Li3Bi (space group P63/mmc), neutral Bi vacancy, 24-atom cell by PBE+D3 (remark: doubtful: the moment doesn't fit the electron count, so bands are partly filled on this k-mesh) → calculated widest gap near the Fermi level 0.432 eV, calculated gap between filled and empty levels 0.000 eV [expt.: undoped Li3Bi (Fm-3m): band gap 0.7 eV (thermal gap)]
tetragonal Al4Ba (space group I4/mmm), neutral Ba vacancy, Al-rich case, periodic cell with 45 atoms by r²SCAN (remark: doubtful) → formation energy 1.81 eV
Pd4Se (space group P-421c), (001) surface, 5.6 Å film by r²SCAN (remark: doubtful: it includes the strain energy of another functional's geometry) → surface energy 1.03 J/m2
tetragonal PbAu2 (space group I4_1/amd) by r²SCAN (remark: doubtful: the k-mesh, or the interpolation on it, may be too coarse) → lattice constant a 5.716 Å, lattice constant c 7.960 Å, mean distance to the nearest neighbour 2.994 Å
orthorhombic LiC (space group Immm), (0 1 0) surface plane, 12.0 Å thick film by PET-MAD-S 1.6 (machine-learned potential) → surface energy 0.95 J/m2
monoclinic PtIrGeSi (space group P2_1/m) by PET-OMat-S (machine-learned potential) → volume 15.7 Å³/atom
rhombohedral In2CS (space group R3m), In-site Si (4-fold site), site fraction 1/26 by GGA-PBE (remark: doubtful) → substitution energy 0.22 eV
rhombohedral Mg2SiGeO6 (space group R3) by MS2 (remark: doubtful: it includes the strain energy of another functional's geometry) → energy of mixing from MgGeO3 and MgSiO3 in the R32 structure -1.356 meV/atom
monoclinic VTaO5 (space group P2_1/m) by PBE+U → calculated smallest direct gap 2.010 eV
rhombohedral GaInSbAs (space group R3m), (11-20) surface plane, 8.6 Å thick film by vdW-DF2 (remark: doubtful: it includes the strain energy of another functional's geometry) → surface energy 0.39 J/m2
Mo2S3Se (space group P21/m) by HSE06@PBE → calculated band gap 1.29 eV [expt.: Mo2S3Se (alloy, P63/mmc): optical gap 1.79 eV (1 layer, photoluminescence)]
hexagonal WSiC2 (space group P6_3mc) by PET-MAD-S 1.6 (machine-learned potential) → elastic constant C44 81.19 GPa
Be (space group P63/mmc) by GGA-PBE → resistivity times mean free path, ρλ (along c) 25.60 10⁻¹⁶ Ω m²
LiIrGa2 (space group I4/mmm), Pd substituting for Ir, under +1.5% of biaxial strain in the (001) plane, 25% Pd by GGA-PBEsol → density of states within about 0.4 eV of the Fermi level 0.366 states/eV per atom
Hf2ZrC3 (space group P-3m1), (10-10) surface, 5.7 Å film by r²SCAN+rVV10 (remark: doubtful: it includes the strain energy of another functional's geometry) → surface energy 4.42 J/m2
monoclinic VRuO4 (space group P2_1/c) by GGA-PBEsol → density of states within about 0.4 eV of the Fermi level 0.854 states/eV per atom
Ba2Pd4Bi3As (space group I4mm) by SevenNet-0 (machine-learned potential) (remark: doubtful: it relaxed to a cell whose proportions differ from the given one's by over 8%) → volume 27.7 Å³/atom
BN (space group Fmm2), neutral N vacancy, 24-atom cell by DFT-LDA (remark: doubtful) → net spin moment of the cell 0.436 μB, largest spin moment on one atom 0.017 μB
MgHf2O5 (space group Cmcm), (001) surface, 10.4 Å film by HSE06@PBE → calculated band gap 5.16 eV
tetragonal ordered Sc0.5In0.5N (space group I4_1/amd), (0 0 1) surface plane, 4.5 Å thick film by GGA-PBEsol → mean distance to the nearest neighbour 2.192 Å, distance between the film's outermost nuclei 2.385 Å, shortest distance between two atoms 2.091 Å
triclinic Al9NbTi2 (space group P-1), neutral Al vacancy (site 4 of 4), 24 atoms per supercell by r²SCAN → mean outward shift of the defect site's first shell of neighbours -0.011 Å, largest shift of a host atom 0.048 Å
molybdenum, slab model of the (110) surface, thickness ≈ 9 Å, Nb substituted for the outermost Mo by GGA-PBE → density of states within about 0.2 eV of the Fermi level 0.740 states/eV per atom
monoclinic Pt3S2Se4 (space group Cm), (0 1 0) surface plane, 5.6 Å thick film by DFT-LDA → surface energy 1.17 J/m2
B20 ruthenium monosilicide, Si-site Ge, site fraction 1/16 by HSE06@PBE → calculated widest gap near the Fermi level 0.479 eV, calculated gap between filled and empty levels 0.479 eV [expt.: undoped RuSi (P213): band gap 0.31 eV (activated resistivity)]
cubic ordered AlAs0.75P0.25 (space group P-43m) by PET-OMat-S (machine-learned potential) → longitudinal speed of sound in a polycrystal 6.161 km/s, transverse speed of sound in a polycrystal 3.524 km/s, elastic Debye temperature 410.9 K
rhombohedral ordered In0.8Ga0.2Sb (space group R3m), neutral Sb vacancy (site 2 of 5), 30-atom supercell, referenced to the pure elements by r²SCAN (remark: doubtful: it includes the strain energy of another functional's geometry) → formation energy 2.61 eV
rhombohedral SnPbSe2Te (space group R3m), Te-site Br, site fraction 1/7 by PET-OMAD-S (machine-learned potential) (remark: doubtful: it includes the strain energy of another functional's geometry) → substitution energy -1.19 eV
MgZnF4 (space group P-421m), (100) surface, 9.5 Å film by HSE → calculated smallest direct gap 6.835 eV
monoclinic Ge3Sn2SiN8 (space group Pm) by GGA-PBE → density 5.154 g/cm³, mean distance to the nearest neighbour 1.848 Å, lattice constant a 8.253 Å, lattice constant b 3.184 Å, lattice constant c 8.332 Å, β of the conventional cell 118.8 °
trigonal TiZrHfN3 (space group P3m1), Zr-site vanadium, site fraction 1/4 by PET-OMat-S (machine-learned potential) → substitution energy 1.76 eV
rutile-type iridium(IV) oxide, neutral O self-interstitial, 24 atoms per supercell by GGA-PBEsol → density of states within about 0.4 eV of the Fermi level 0.454 states/eV per atom
germanium(II) selenide, atomically thin sheet by DFT-LDA → electron affinity 3.58 eV